B3LYP predicts that In2Al2GaP4As (Imm2) has a computed VBM–CBM gap of 2.43 eV. PET-MAD-S 1.6 (machine-learned potential) predicts that tetragonal Ti₂Ru₃PtAl₂ (I4̄m2) has a B_0 of 195 GPa. HSE06 predicts that Mg3Hg2O5 (I4/mmm) has a computed VBM–CBM gap of 0.00 eV. GAM gives orthorhombic KAg₂Cl₃ (Immm) a formation energy from the elements of -1.06 eV atom⁻¹. PBEsol gives hexagonal Ti₃Ir₂Ga₃ (P6̄2m) a volume per atom of 15.5 A^3/atom. PBEsol gives monoclinic SrZnP (C2/m) a formation energy from the elements of -0.77 eV atom⁻¹. HSE06 predicts that tetragonal Pb₃ZrTi₂O₉ (P4mm) has a unit-cell parameter a of 3.900 Å, a c-axis lattice parameter of 13.60 Å, a mass per unit volume of 7.648 g/cm3 and an average nearest-neighbor distance of 2.015 Å. PBEsol gives SrSnV2O8 (P-3m1) (-4.5% biaxial strain in the (11-20) plane, other dimensions held) (remark: without LO-TO splitting) a highest phonon wavenumber at q = 0 (without LO–TO splitting) of 1022 cm^-1. DD-RSH-CAM+SOC predicts that monoclinic Ba₂Cu₃AgO₄ (C2/m) (-2% axial strain in the [010] direction) has a computed direct band gap of 3.741 eV. r2SCAN predicts that trigonal CaMg₂As₂O₈ (P3̄) has a softest optical mode frequency at q = 0 (negative if unstable) of 75.46 cm^-1, a mean clamped-ion dielectric constant of 2.586, a directionally averaged long-wavelength refractive index of 1.608 and a birefringence (n_e − n_o) of -0.003. LDA predicts that monoclinic In₂AlGa₃As₄Sb₂ (Cm) has an excess enthalpy over a mechanical mixture of Cm InGa₂As₂Sb and Cm InAl₂As₂Sb of 7.651 meV/atom. When TaN (P-62m) at ambient pressure is measured, the volume is 11.34 Å³/atom (diffraction). r2SCAN gives epsilon-TaN (P6̄2m) (at 4 gigapascals) a volume per atom of 11.2 A^3/atom. PBEsol predicts that rhombohedral BaPdAgZn (R3m) has a volume per atom of 23.9 A^3/atom. DD-PBE0 predicts that rhombohedral GaAl₃As₃Sb (R3m) has a computed VBM–CBM gap of 1.12 eV. PBEsol+SOC predicts that hexagonal YNi₂Al (P6₃/mmc) (keeping the ScNi₂Al lattice) has an electronic density of states near the Fermi level (within about 0.2 eV) of 0.555 states/eV per atom. HSE06 predicts that Hg2Ge2P3As (C2) has a computed VBM–CBM gap of 0.50 eV. PET-MAD-S 1.6 (machine-learned potential) gives hexagonal TiNbAl (P6₃/mmc) a volume per atom of 16.8 A^3/atom. PET-OMAD-S (machine-learned potential) gives B19 MoRh (Pmma) (remark: without LO-TO splitting) a highest phonon wavenumber at q = 0 (without LO–TO splitting) of 211 cm^-1. PET-MAD-S 1.6 (machine-learned potential) gives LiBiCl6 (P312) a polycrystalline shear modulus in the Voigt-Reuss-Hill approximation of 7.53 GPa, a Young's modulus (Voigt–Reuss–Hill average) of 19.46 GPa, an elastic stiffness c11 of 32.06 GPa, an elastic stiffness c12 of 9.66 GPa, an elastic stiffness c13 of 5.42 GPa and an elastic stiffness c33 of 35.17 GPa. EAM (force field) predicts that MoAl7 (P2/m) (remark: without LO-TO splitting) has a highest phonon wavenumber at q = 0 (without LO–TO splitting) of 296 cm^-1. r2SCAN predicts that Be2ZnHgS4 (P-42m) has a volume per atom of 18.2 A^3/atom. PET-OMat-S (machine-learned potential) gives tetragonal MgNi₂P₂ (I4/mmm) a volume per atom of 13.4 A^3/atom. HSE06 gives monoclinic BeZn₂CdSeTe₃ (Pm) (at 8 gigapascals) a computed VBM–CBM gap of 2.02 eV. PBEsol predicts that cubic SrLaAgIn (F4̄3m) has a B_0 of 44 GPa. LDA gives cubic ZrNi₃B (Pm3̄m) a volume per atom of 11.5 A^3/atom. r2SCAN gives trigonal ScGa₄AlAs₆ (P3m1) a hole conductivity effective mass (directional harmonic mean) of 0.244 m_e. HISS+SOC gives cubic HfRh₂Cu (Fm3̄m) an electronic density of states near the Fermi level (within about 0.2 eV) of 0.366 states/eV per atom and a Fermi velocity averaged over the Fermi surface of 7.040 10⁵ m/s. rev-vdW-DF2 predicts that monoclinic Sn₂Ge₂S₂TeSe (Pm) has a volume per atom of 25.4 A^3/atom. PBEsol predicts that orthorhombic Sc₂TiN₃ (Immm) (keeping the Sc₂ZrN₃ lattice) (remark: without LO-TO splitting) has a highest phonon wavenumber at q = 0 (without LO–TO splitting) of 526 cm^-1. r2SCAN gives hexagonal CsY₂TlSe₄ (P6̄m2) (+0.5% axial strain in the [0001] direction) (remark: without LO-TO splitting) a highest phonon wavenumber at q = 0 (without LO–TO splitting) of 229 cm^-1. PBEsol+D3 predicts that trigonal SrMgO₂ (P3₁21) has a hole conductivity effective mass (directional harmonic mean) of 3.304 m_e, a polycrystalline shear modulus in the Voigt-Reuss-Hill approximation of 36.62 GPa, a Young's modulus (Voigt–Reuss–Hill average) of 97.48 GPa, an elastic stiffness c11 of 155.8 GPa and an elastic stiffness c12 of 87.03 GPa. r²SCAN+rVV10 gives orthorhombic Ta₂FeCoNi₄ (Cmmm) an electronic density of states near the Fermi level (within about 0.4 eV) of 0.595 states/eV per atom, a spin polarisation of the electronic states near the Fermi level of -48.71 % and a maximum local spin moment of 2.119 Bohr magnetons.